| Compound | Space group | Case | Theory | Remark | Result | measured |
|---|---|---|---|---|---|---|
| BiTeO3I | P21/c | - | ωB97X | - | calculated largest eigenvalue gap in the neighborhood of the Fermi level 7.804 eV; calculated highest occupied to lowest unoccupied eigenvalue gap 7.804 eV | - |
| triclinic CaGe$_2$O$_5$ | - | Na-for-Ge substitution ($\mathrm{Na_{Ge}}$) (site 1 of 3), on 1 of 8 sublattice sites | DFT-r2SCAN | doubtful | calculated largest eigenvalue gap in the neighborhood of the Fermi level 2.394 eV | - |
| BaO$_3$Ti | C222$_1$, No. 20 | - | DFT-PBEsol | - | calculated largest eigenvalue gap in the neighborhood of the Fermi level 2.038 eV; calculated highest occupied to lowest unoccupied eigenvalue gap 2.038 eV | BaO3Ti (P4mm): band gap 3.3 eV (n-type) |
| Bi$_2$KRbSn$_2$ | P3m1, No. 156 | - | PBE0+SOC | - | calculated largest eigenvalue gap in the neighborhood of the Fermi level 0.382 eV; calculated highest occupied to lowest unoccupied eigenvalue gap 0.382 eV | - |
| AsK$_4$PZn | R3m, No. 160 | - | HSE06@PBE | - | calculated largest eigenvalue gap in the neighborhood of the Fermi level 1.500 eV; calculated highest occupied to lowest unoccupied eigenvalue gap 1.500 eV | - |
| CuO$_4$Se | C2/c, No. 15 | neutral Cu vacancy ($\mathrm{V_{Cu}}$), 36-atom supercell | DFT-HSE06 | doubtful | calculated largest eigenvalue gap in the neighborhood of the Fermi level 1.424 eV | - |
| Cs$_2$S$_2$Zn | Ibam, No. 72 | Rb-for-Cs substitution ($\mathrm{Rb_{Cs}}$), on 1 of 12 sublattice sites | DFT (LDA) | - | calculated largest eigenvalue gap in the neighborhood of the Fermi level 2.335 eV; calculated highest occupied to lowest unoccupied eigenvalue gap 2.335 eV | - |
| CsLiMnTe$_2$ | I$\bar{4}$m2, No. 119 | Ga-for-Mn substitution ($\mathrm{Ga_{Mn}}$), on 1 of 5 sublattice sites | r2SCAN+rVV10 | not the ground state | calculated largest eigenvalue gap in the neighborhood of the Fermi level 0.649 eV; calculated highest occupied to lowest unoccupied eigenvalue gap 0.582 eV | - |
| CdHg$_5$Te$_6$ | P3m1, No. 156 | neutral Te vacancy ($\mathrm{V_{Te}}$) (site 4 of 6), 36-atom supercell | B1WC | - | calculated largest eigenvalue gap in the neighborhood of the Fermi level 0.246 eV; calculated highest occupied to lowest unoccupied eigenvalue gap 0.246 eV | - |
| I$_2$S$_2$Zr | - | Se-for-I substitution ($\mathrm{Se_{I}}$) in a sheet, on 1 of 12 sublattice sites | DFT-r2SCAN | doubtful | calculated largest eigenvalue gap in the neighborhood of the Fermi level 0.952 eV | - |
| YScO4 | Cm | Ti substituting for Y, 25% Ti | DFT-r2SCAN | - | calculated largest eigenvalue gap in the neighborhood of the Fermi level 0.855 eV; calculated highest occupied to lowest unoccupied eigenvalue gap 0.000 eV | - |
| 1T-HfS2 | P-3m1 | - | vdW-DF3-opt1 | - | calculated largest eigenvalue gap in the neighborhood of the Fermi level 0.972 eV; calculated highest occupied to lowest unoccupied eigenvalue gap 0.972 eV | band gap 2.06 eV (an indirect gap, at 20 K, by optical transmittance and thermoreflectance, on a single crystal) |
| CaMo$_2$O$_8$Sr | I$\bar{4}$m2, No. 119 | - | DFT-HSE06 | - | calculated largest eigenvalue gap in the neighborhood of the Fermi level 5.504 eV; calculated highest occupied to lowest unoccupied eigenvalue gap 5.504 eV | - |
| CdMg$_6$O$_8$Zn | Cmmm, No. 65 | - | M06-SX | - | calculated largest eigenvalue gap in the neighborhood of the Fermi level 4.048 eV; calculated highest occupied to lowest unoccupied eigenvalue gap 4.048 eV | - |
| zinc blende AsIn | F$\bar{4}$3m, No. 216 | - | TPSSh | doubtful | calculated largest eigenvalue gap in the neighborhood of the Fermi level 0.266 eV | band gap 0.35 eV (zincblende, 298 K, direct) |
| Al6P3As2Sb | Cm | - | DFT-HSE06 | - | calculated largest eigenvalue gap in the neighborhood of the Fermi level 1.449 eV; calculated highest occupied to lowest unoccupied eigenvalue gap 1.449 eV | - |
| α-MoO$_3$ | Pnma, No. 62 | - | GW (G₀W₀@r2SCAN) | - | calculated largest eigenvalue gap in the neighborhood of the Fermi level 3.506 eV; calculated highest occupied to lowest unoccupied eigenvalue gap 3.506 eV | band gap 2.8 eV (powder, diffuse reflectance) |
| Cd$_4$SSe$_3$ | Pm, No. 6 | neutral Se vacancy ($\mathrm{V_{Se}}$) (site 2 of 6), 32-atom supercell | HSE12 | - | calculated largest eigenvalue gap in the neighborhood of the Fermi level 2.074 eV; calculated highest occupied to lowest unoccupied eigenvalue gap 2.074 eV | - |
| Ge$_8$SSe$_2$Te$_5$ | Pm, No. 6 | neutral Te antisite on the Se site ($\mathrm{Te_{Se}}$) (3-fold site), 32-atom supercell | DFT-HSE06 | - | calculated largest eigenvalue gap in the neighborhood of the Fermi level 0.665 eV; calculated highest occupied to lowest unoccupied eigenvalue gap 0.665 eV | - |
| AgBr$_6$Fr$_2$Lu | I4/mmm, No. 139 | I-for-Br substitution ($\mathrm{I_{Br}}$), on 1 of 18 sublattice sites | DD-r2SCANH | - | calculated largest eigenvalue gap in the neighborhood of the Fermi level 5.550 eV; calculated highest occupied to lowest unoccupied eigenvalue gap 5.550 eV | - |
| gamma-CuMoO$_4$ | P$\bar{1}$, No. 2 | Ag-for-Cu substitution ($\mathrm{Ag_{Cu}}$) (site 2 of 3), on 1 of 6 sublattice sites | DFT-HSE06 | doubtful | calculated largest eigenvalue gap in the neighborhood of the Fermi level 1.879 eV; calculated highest occupied to lowest unoccupied eigenvalue gap 1.879 eV; net spin magnetic moment per cell 2 Bohr magnetons; maximum local spin moment 0.758 Bohr magnetons | - |
| At$_2$Cd | - | neutral At vacancy ($\mathrm{V_{At}}$) in a sheet, 36-atom supercell | DFT-HSE06 | - | calculated largest eigenvalue gap in the neighborhood of the Fermi level 2.664 eV; calculated highest occupied to lowest unoccupied eigenvalue gap 0.000 eV | - |
| Ba2TiSnO6 | Fm-3m | - | DFT-HSE06 | - | calculated largest eigenvalue gap in the neighborhood of the Fermi level 4.455 eV; calculated highest occupied to lowest unoccupied eigenvalue gap 4.455 eV | - |
| GeO$_4$Zr | I4$_1$/a, No. 88 | W-for-Zr substitution ($\mathrm{W_{Zr}}$), on 1 of 4 sublattice sites | SOGGA | doubtful: the run may have ended in a false, metastable or unconverged electronic or spin state | calculated largest eigenvalue gap in the neighborhood of the Fermi level 2.384 eV; calculated highest occupied to lowest unoccupied eigenvalue gap 0.139 eV | - |
| Al$_2$Ga$_4$N$_5$P | R3, No. 146 | O-for-N substitution ($\mathrm{O_{N}}$) (site 3 of 3), on 1 of 10 sublattice sites | DFT-r2SCAN | - | calculated largest eigenvalue gap in the neighborhood of the Fermi level 1.159 eV; calculated highest occupied to lowest unoccupied eigenvalue gap 0.000 eV | - |
| TlFeF6 | R-3 | - | GW (G₀W₀@HSE06) | - | calculated largest eigenvalue gap in the neighborhood of the Fermi level 6.083 eV; calculated highest occupied to lowest unoccupied eigenvalue gap 6.083 eV | - |
| F$_6$LiRu | P312, No. 149 | neutral H interstitial ($\mathrm{H_{i}}$), 24-atom supercell | DFT (LDA) | doubtful | calculated largest eigenvalue gap in the neighborhood of the Fermi level 1.546 eV | - |
| BeH2O2 | P212121 | - | PBEsol+D3(BJ) | - | calculated largest eigenvalue gap in the neighborhood of the Fermi level 5.574 eV; calculated highest occupied to lowest unoccupied eigenvalue gap 5.574 eV | - |
| AcBr$_2$I | Cmcm, No. 63 | - | HSE06+D3(BJ) | - | calculated largest eigenvalue gap in the neighborhood of the Fermi level 3.809 eV; calculated highest occupied to lowest unoccupied eigenvalue gap 3.809 eV | - |
| Se$_4$Te$_3$ | C2/m, No. 12 | - | HSE06+D3(BJ) | - | calculated largest eigenvalue gap in the neighborhood of the Fermi level 0.234 eV; calculated highest occupied to lowest unoccupied eigenvalue gap 0.234 eV | - |
| MgO$_6$WZn$_2$ | R3, No. 146 | Al-for-Zn substitution ($\mathrm{Al_{Zn}}$) (3-fold site), on 1 of 8 sublattice sites | DFT-HSE06 | - | calculated largest eigenvalue gap in the neighborhood of the Fermi level 3.571 eV; calculated highest occupied to lowest unoccupied eigenvalue gap 0.258 eV; net spin magnetic moment per cell 1 Bohr magnetons; maximum local spin moment 0.176 Bohr magnetons | - |
| Cd$_2$MgTe$_4$Zn | Pmm2, No. 25 | - | MN15 | - | calculated largest eigenvalue gap in the neighborhood of the Fermi level 2.813 eV; calculated highest occupied to lowest unoccupied eigenvalue gap 2.813 eV | - |